{"compound": "AlB2-type ScB₂", "space_group": "P6/mmm", "system": "-1.6% biaxial strain parallel to (0001)", "method": "DFT (PBEsol)", "remark": "without LO-TO splitting", "highest Γ-point phonon frequency [cm⁻¹]": 835}
{"compound": "Ba2Zn4Al2SiGe", "space_group": "Amm2", "system": "-0.75% uniaxial strain along [001]", "method": "DFT (PBEsol)", "remark": "without LO-TO splitting", "highest Γ-point phonon frequency [cm⁻¹]": 342}
{"compound": "FeCr₂S₄", "space_group": "C2/m", "system": "-1.6% biaxial strain parallel to (001)", "method": "SevenNet-0 (machine-learned potential)", "remark": "without LO-TO splitting", "highest Γ-point phonon frequency [cm⁻¹]": 430, "measured": "unstrained FeCr2S4 (cubic spinel, Fd-3m): highest zone-centre phonon = 380 cm⁻¹ (single crystal, FIR reflectivity)"}
{"compound": "ZrTi3S8", "space_group": "R-3m", "system": "at 3 GPa", "method": "GFN1-xTB (tight binding)", "remark": "without LO-TO splitting", "highest Γ-point phonon frequency [cm⁻¹]": 365}
{"compound": "HfNiSi", "space_group": "P4/nmm", "method": "DFT (PBEsol)", "remark": "without LO-TO splitting", "highest Γ-point phonon frequency [cm⁻¹]": 385}
{"compound": "CrC₂", "space_group": "P6/mmm", "system": "at the lattice parameters of CrB₂", "method": "HSE06 hybrid DFT", "remark": "without LO-TO splitting", "highest Γ-point phonon frequency [cm⁻¹]": 450}
{"compound": "TiPdGe", "space_group": "F-43m", "method": "vdW-DF2", "remark": "without LO-TO splitting", "highest Γ-point phonon frequency [cm⁻¹]": 207}
{"compound": "NbNi₅", "space_group": "F-43m", "method": "DFT (PBEsol)", "remark": "without LO-TO splitting", "highest Γ-point phonon frequency [cm⁻¹]": 461}
{"compound": "Sr₂MnO₃", "space_group": "Immm", "system": "at the lattice parameters of Sr₂CuO₃", "method": "HSE06 hybrid DFT", "remark": "without LO-TO splitting", "highest Γ-point phonon frequency [cm⁻¹]": 512}
{"compound": "Ga₅P₃As₂", "space_group": "I-4m2", "method": "PET-OMAD-S (machine-learned potential)", "remark": "without LO-TO splitting", "highest Γ-point phonon frequency [cm⁻¹]": 363}
{"compound": "Sc₄S", "space_group": "R-3m", "method": "r2SCAN meta-GGA", "remark": "without LO-TO splitting", "highest Γ-point phonon frequency [cm⁻¹]": 341}
{"compound": "Ru3Ni", "space_group": "Pmm2", "method": "MACE-MPA-0 (machine-learned potential)", "remark": "without LO-TO splitting", "highest Γ-point phonon frequency [cm⁻¹]": 203}
{"compound": "Sr₂NiO₂F₂", "space_group": "I4/mmm", "method": "MACE-MPA-0 (machine-learned potential)", "remark": "without LO-TO splitting", "highest Γ-point phonon frequency [cm⁻¹]": 376}
{"compound": "SiTe₂", "space_group": "I-42d", "method": "r2SCAN meta-GGA", "remark": "without LO-TO splitting", "highest Γ-point phonon frequency [cm⁻¹]": 378}
{"compound": "RhPt₂Pd", "space_group": "P4/mmm", "method": "DFT (PBEsol)", "remark": "without LO-TO splitting", "highest Γ-point phonon frequency [cm⁻¹]": 221}
{"compound": "Heusler YPd₂Sn", "system": "at 2.5 GPa", "method": "DFT (PBEsol)", "remark": "without LO-TO splitting", "highest Γ-point phonon frequency [cm⁻¹]": 180}
{"compound": "SrAl₂S₄", "space_group": "I422", "method": "PET-OMAD-S (machine-learned potential)", "remark": "without LO-TO splitting", "highest Γ-point phonon frequency [cm⁻¹]": 499}
{"compound": "BaAgF₆", "space_group": "R-3m", "method": "r2SCAN meta-GGA", "remark": "without LO-TO splitting", "highest Γ-point phonon frequency [cm⁻¹]": 515}
{"compound": "TiVSi", "space_group": "P4/nmm", "system": "uniaxial strain ∥ [100]: +2%, transverse dimensions constant", "method": "HSE06 hybrid DFT", "remark": "without LO-TO splitting", "highest Γ-point phonon frequency [cm⁻¹]": 411}
{"compound": "Ta₂W₅", "space_group": "I4/mmm", "method": "r2SCAN meta-GGA", "remark": "without LO-TO splitting", "highest Γ-point phonon frequency [cm⁻¹]": 216}
{"compound": "ZrCoAs", "space_group": "F-43m", "system": "+1.2% biaxial strain parallel to (001)", "method": "HSE06 hybrid DFT", "remark": "without LO-TO splitting", "highest Γ-point phonon frequency [cm⁻¹]": 255}
{"compound": "Re₃S₂SeTe₃", "space_group": "Cm", "system": "at 6 GPa", "method": "r2SCAN+D3(BJ)", "remark": "without LO-TO splitting", "highest Γ-point phonon frequency [cm⁻¹]": 412}
{"compound": "NaAlPb₂O₆", "space_group": "R3", "system": "at the lattice parameters of NaFePb₂O₆", "method": "MACE-MPA-0 (machine-learned potential)", "remark": "without LO-TO splitting", "highest Γ-point phonon frequency [cm⁻¹]": 566}
{"compound": "Li₄Se₃S", "space_group": "P3m1", "method": "DFT (PBEsol)", "remark": "without LO-TO splitting", "highest Γ-point phonon frequency [cm⁻¹]": 344}
{"compound": "MoRu₂Ni₂", "space_group": "I4mm", "method": "HSE06 hybrid DFT", "remark": "without LO-TO splitting", "highest Γ-point phonon frequency [cm⁻¹]": 251}
{"compound": "AgGaSSe", "space_group": "R3m", "method": "rVV10", "remark": "without LO-TO splitting", "highest Γ-point phonon frequency [cm⁻¹]": 303}
{"compound": "rutile MoO2", "space_group": "P42/mnm", "method": "DFT (PBEsol)", "remark": "without LO-TO splitting", "highest Γ-point phonon frequency [cm⁻¹]": 618, "measured": "MoO2 (monoclinic, P21/c): highest zone-centre phonon = 740 cm⁻¹ (film, Raman spectroscopy)"}
{"compound": "PbCdSe₂", "space_group": "P-4m2", "method": "HSE06 hybrid DFT", "remark": "without LO-TO splitting", "highest Γ-point phonon frequency [cm⁻¹]": 175}
{"compound": "HfMn₂Pt₉", "space_group": "P-3m1", "method": "DFT (PBEsol)", "remark": "without LO-TO splitting", "highest Γ-point phonon frequency [cm⁻¹]": 208}
{"compound": "Cs₃F₂Br", "space_group": "P-3m1", "system": "-1.5% biaxial strain parallel to (10-10)", "method": "DFT (PBEsol)", "remark": "without LO-TO splitting", "highest Γ-point phonon frequency [cm⁻¹]": 198}
{"compound": "Ge₇Si", "space_group": "Cm", "method": "DFT (PBEsol)", "remark": "without LO-TO splitting", "highest Γ-point phonon frequency [cm⁻¹]": 383}
{"compound": "Mg₆SeTe₅", "space_group": "R3", "system": "+1% biaxial strain parallel to (10-10)", "method": "r2SCAN meta-GGA", "remark": "without LO-TO splitting", "highest Γ-point phonon frequency [cm⁻¹]": 275}